DFT results

Within PBE+D3, rock-salt palladium hydride is found to have an isotropic modulus of rigidity of 47.4 GPa, a polycrystalline Young's modulus E of 131 GPa, an isotropic Poisson's ratio of 0.386, an elastic tensor component C11 of 229 GPa, an elastic tensor component C12 of 173 GPa and an elastic tensor component C13 of 173 GPa.
kagome Sn2Fe3 (R-3m) was studied in r²SCAN+D4, where its Fe spin magnetic moment ms equals 2.61 μB. Experiment gives it an ordered moment of 2.02 μB (rhombohedral, for Fe, 4.2 K).
Within r2SCAN meta-GGA, EuO (Fm-3m) is found to have an atomic volume of 16.1 Å^3/atom. As measured, EuO (Fm-3m) has a volume of 17.01 Å³/atom (diffraction).
Within PBE0, francisite (BiCu3O8Se2Cl) is found to have a theoretical band-gap energy of 3.96 eV.
orthorhombic lithium thioindate (on the r2SCAN structure) was studied in HISS, where its theoretical direct gap Eg^dir equals 3.81 eV. In experiments on LiInS2 (Pna21), the band gap is 3.56 eV (295 K, optical transmittance).
Within BLYP, claudetite (As2O3) (P21/c) (remark: it relaxed far from the starting structure) is found to have an enthalpy of formation of -1.21 eV/atom. Experiment gives As2O3 (P21/c) a formation enthalpy of -312.8 kcal/mol for As4O6 (monoclinic, 298 K).
A15 niobium-tin was studied in revPBE, where its lattice constant a equals 5.341 Å. In the lab, it shows a = 5.29 Å.
Within BEEF-vdW, FePS3 (C2/m) is found to have a Fe spin magnetic moment ms of 3.33 μB. When FePS3 (C2/m) is measured, the ordered moment is 4.52 μB (monoclinic layered, single crystal, for Fe, 2 K, single-crystal neutron diffraction).
cyanospinel potassium tetracyanomercurate was studied in PBE0, where its theoretical direct gap Eg^dir equals 8.33 eV.
Within G₀W₀@r²SCAN, Zn2P2S6 (C2/m) (on the r2SCAN+rVV10 structure) is found to have a theoretical band-gap energy of 3.50 eV. Experimentally, it has a band gap of 3.5 eV.
Within revPBE+D3, CuTlSe2 (I-42d) is found to have an enthalpy of formation of -0.11 eV/atom. Experiment gives it a formation enthalpy of -97.22 kJ/mol (298 K, EMF with liquid electrolyte).
Within BEEF-vdW, scheelite-type lead molybdate is found to have a lattice constant a of 5.540 Å and a c of 12.447 Å. In experiments on PbMoO4 (I41/a), a = 5.47, c = 12.18 Å (scheelite).
lutetium nitride (LuN) (Fm-3m) was studied in B3LYP, where its lattice constant a equals 4.797 Å. In the lab, it shows a = 4.76 Å (powder).
InBa2SbSe5 (Cmc21) was studied in optB86b-vdW, where its theoretical band-gap energy equals 0.74 eV. As measured, it has a band gap of 1.92 eV (powder).
monoclinic sodium antimony disulfide was studied in PBE0, where its theoretical band-gap energy equals 2.31 eV. In the lab, NaSbS2 (C2/c) shows an optical gap of 1.73 eV (at room temperature, by diffuse reflectance, on a powder).
Within HSE06+D3, iseite (Mo3Mn2O8) (remark: D3 may have made this false) is found to have a total magnetic moment per atom of 0.00 μB/atom.
Within BEEF-vdW, EuIrGe3 (I4mm) is found to have a bulk elastic modulus of 84 GPa. As measured, it has a bulk modulus of 100 GPa (powder, 295 K, synchrotron XRD to 38 GPa in neon).
Within rev-vdW-DF2, zircon-type holmium orthovanadate is found to have an atomic volume of 13.2 Å^3/atom. Experiment gives HoVO4 (I41/amd) a volume of 13.30 Å³/atom (diffraction).
CuPbAsS3 (Pmn21) was studied in r²SCAN-L, where its atomic volume equals 23.2 Å^3/atom. In the lab, it shows a volume of 22.49 Å³/atom (diffraction).
Within revTPSS, B2 thallium bromide is found to have an enthalpy of formation of -0.83 eV/atom. In experiments on TlBr (Pm-3m), the formation enthalpy is -173.2 kJ/mol (298.15 K).
Within r²SCAN+D3, zirconium dodecaboride (ZrB12) (Fm-3m) is found to have an atomic volume of 7.7 Å^3/atom. In the lab, it shows a volume of 7.82 Å³/atom (293 K, diffraction).
InGdBa2Se5 (Cmc21) was studied in RPBE (remark: in its own antiferromagnetic order), where its total magnetic moment per atom equals 0.00 μB/atom.
Within DFT (PBE), hexagonal tungsten carbide (P-6m2) is found to have an isotropic modulus of rigidity of 281 GPa, a polycrystalline Young's modulus E of 679 GPa, an isotropic Poisson's ratio of 0.207, an elastic tensor component C11 of 700 GPa, an elastic tensor component C12 of 231 GPa and an elastic tensor component C13 of 171 GPa. Experimentally, it has a shear modulus of 270 GPa (298 K), a Young's modulus of 696 GPa (simple hexagonal), a Poisson's ratio of 0.194, a C11 of 720 GPa (single crystal, ultrasonic pulse-echo), a C12 of 254 GPa (single crystal) and a C13 of 267 GPa (single crystal).
Rh2Si (Pnma) was studied in revPBE, where its lattice constant a equals 5.512 Å, its b lattice parameter equals 3.970 Å and its c equals 7.448 Å. In the lab, it shows a = 5.41, b = 3.93, c = 7.38 Å (X-ray diffraction, on the paper's own axes).